C6H4INS2 (P212121): calculated and measured properties

### Volume
| source | value | notes |
|---|---|---|
| r2SCAN+rVV10 | 14.05 Å³/atom | calculated |
| lab | 14.65 Å³/atom | 295 K, diffraction |